cobalt platinum sulfide (Co₂PtS₃) in No. 193 was studied in r2SCAN+rVV10, where its atomic volume equals 14.3 A^3/atom.
lithium iron vanadium oxide (LiFeVO₄) in No. 63 was studied in r2SCAN+U, where its atomic volume equals 11.0 A^3/atom.
intermetallic ThIn in No. 123 was studied in r2SCAN, where its atomic volume equals 29.1 A^3/atom. In experiments on ThIn (Pbcm), the volume is 29.22 Å³/atom (diffraction).
intermetallic Ti₂VIr₃Ga₃ in No. 193 was studied in PBE, where its atomic volume equals 14.7 A^3/atom.
Mg2MnN2 in I4/mmm was studied in r2SCAN, where its atomic volume equals 11.8 A^3/atom.
Within r2SCAN, CsLiCd3O4 in Pm (no spin) is found to have an atomic volume of 16.5 A^3/atom.
actinium nickel arsenide (AcNi₂As₂) in No. 139 was studied in r2SCAN, where its atomic volume equals 18.7 A^3/atom.
Within r2SCAN+rVV10, Ba₃AsI₃ in No. 11 is found to have an atomic volume of 45.8 A^3/atom.
intermetallic Cr₆NiPt in No. 200 was studied in r2SCAN, where its atomic volume equals 13.1 A^3/atom.
sodium lithium bismuth arsenide (Na₅LiBiAs) in No. 129 was studied in r2SCAN+rVV10, where its atomic volume equals 23.1 A^3/atom.
P4O8 in C2/c was studied in HSE06+D3, where its atomic volume equals 13.4 A^3/atom.
mercury tin arsenide (HgSnAs₂) in No. 122 was studied in PBE, where its atomic volume equals 29.7 A^3/atom.